Computed values

PtAgCu2 (R-3m), +1.6% uniaxial strain parallel to [0001] / PBE / calculated electronic band gap: 0.00 eV
Cu2InGaO4 (P-3m1) / MACE-MPA-0 (machine-learned potential) / modulus of rigidity (Hill average): 43.81 GPa / modulus of elasticity (Hill average): 118.1 GPa / c11: 176.9 GPa / c12: 83.62 GPa / c13: 87.24 GPa / c33: 336.9 GPa
NaTaSeS (P-6m2) / PBE / calculated electronic band gap: 0.56 eV
TiV2NbSe8 (Cmm2) / LDA (remark: doubtful: it includes the strain energy of another functional's geometry) / formation enthalpy: -0.70 eV/atom
diphosphorus triselenide (P2Se3), freestanding sheet / PBE / E_vac − E_CBM: 3.61 eV
Sr2HfZrO6 (Pmma) / SevenNet-l3i5 (machine-learned potential) / formation enthalpy: -3.32 eV/atom
Cr7SbO12 (Cm) / PBE+U / lattice parameter a: 10.50 Å / cell parameter along the b axis: 7.535 Å / lattice parameter c: 7.515 Å / conventional unit-cell parameter β: 134.0 °
copper monoxide (CuO) (P42/mmc), -1.5% uniaxial strain parallel to [001] / PBE / lattice parameter a: 2.972 Å / lattice parameter c: 5.083 Å / ρ_calc: 5.885 g/cc / mean NN distance: 1.955 Å / shortest Cu nearest-neighbour distance: 1.955 Å / maximum distance from Cu to its first-shell neighbors: 1.955 Å [experiment: unstrained CuO (tenorite, C2/c): density 6450 kg/m³]
layered hexagonal aluminium nitride (P63/mmc) / PBE / formation enthalpy: -1.27 eV/atom [experiment: AlN (hexagonal, P63mc): formation enthalpy -318 kJ/mol, or -1.648 eV/atom (298 K)]
Sr2ZrRuO6 (I4/m), +2% biaxial strain in the (001) plane / SCAN / density of states N(E) averaged over approximately EF ± 0.2 eV: 0.711 states/eV per atom / largest on-site spin moment: 0.000 μB
Hf2GeO6 (P-3m1) / MACE-MPA-0 (machine-learned potential) / bulk modulus B: 232 GPa
KAgPbN2 (P-4m2) / PBE / average volume per atom: 23.3 Å³ per atom
Bi2InSbSe6, freestanding sheet / PBE+D4 (remark: doubtful) / VBM depth below vacuum: 5.61 eV
Ga4P2AsSb (P1), cell parameters taken from In4P2AsSb / GFN1-xTB (tight binding) (remark: without LO-TO splitting) / highest phonon wavenumber at q = 0 (without LO–TO splitting): 241 1/cm
zinc-blende SnGe / r2SCAN (remark: doubtful) / density of states N(E) averaged over approximately EF ± 0.2 eV: 0.014 states/eV per atom
SbFeO3 (R3c), +1% biaxial strain in the (0001) plane / PBEsol / strain component in the direction normal to (0001): -0.222 %
TaWS4, sheet, +1.5% uniaxial strain in its plane, at right angles to a shortest lattice vector / PBEsol / min. optical phonon freq. at Γ (imag. as negative): 111.2 1/cm
Ga5AlAs6 (Cm), +0.75% biaxial strain in the (001) plane / PBE / average volume per atom: 24.2 Å³ per atom
MoB (I41/amd) / PBEsol / lattice parameter a: 3.104 Å / lattice parameter c: 16.90 Å / ρ_calc: 8.711 g/cc / mean NN distance: 2.084 Å / shortest B nearest-neighbour distance: 1.864 Å / maximum distance from B to its first-shell neighbors: 1.864 Å [experiment: a = 3.11, c = 16.97 Å (α, MoB type), density 8.77 g/cm³ (tetragonal, X-ray density)]
Sn2GeSi5 (Cm) / MACE-MPA-0 (machine-learned potential) / formation enthalpy: 0.11 eV/atom
HfZrSe4 (P-3m1) / PBE+D3(BJ) / average volume per atom: 24.3 Å³ per atom
muriate of potash (KCl) / PET-MAD-S 1.6 (machine-learned potential) / average volume per atom: 31.1 Å³ per atom [experiment: volume 30.94 Å³/atom (diffraction)]
W2SSe3 (Pmn21), under biaxial strain of -2.25% in the (001) plane, other dimensions fixed / PBE+D3(BJ) / mean NN distance: 2.458 Å / shortest W nearest-neighbour distance: 2.393 Å / maximum distance from W to its first-shell neighbors: 2.526 Å
MoSe2, sheet, -3% biaxial strain in its plane / Stillinger-Weber (force field) (remark: without LO-TO splitting) / highest phonon wavenumber at q = 0 (without LO–TO splitting): 401 1/cm
PtNiGeSi (Pm), (001)-plane biaxial strain: +3% / PET-OMat-S (machine-learned potential) / average volume per atom: 14.9 Å³ per atom
Al2NP (R3m), -1.5% uniaxial strain parallel to [0001] / PET-OMat-S+D3(BJ) (machine-learned potential) / total energy per atom referenced to zero strain: 2.353 meV per atom / axial stress under uniaxial loading (tensile positive): -3.424 GPa
tetragonal zirconium(IV) oxide, (001)-plane biaxial strain: +2% / MACE-MPA-0 (machine-learned potential) / total energy per atom referenced to zero strain: 14.34 meV per atom / average in-plane normal stress (+ tensile, − compressive): 9.553 GPa
W3Nb (Pm-3m) / LDA / density of states N(E) averaged over approximately EF ± 0.2 eV: 1.393 states/eV per atom / mean carrier speed at the Fermi energy: 3.450 10⁵ m/s
metallic silver (Ag) / PBE / c44: 41.19 GPa [experiment: C44 46.1 GPa (A1, single crystal, 298 K, adiabatic)]
GeZr2TiO8 (I-4) / SevenNet-0 (machine-learned potential) / formation enthalpy: -2.88 eV/atom
ZnCdGeSiO6 (R3) / PET-OMat-S (machine-learned potential) / average volume per atom: 10.7 Å³ per atom
hafnium germanate (HfGeO4) (P-4m2) / AM05 / formation enthalpy: -2.37 eV/atom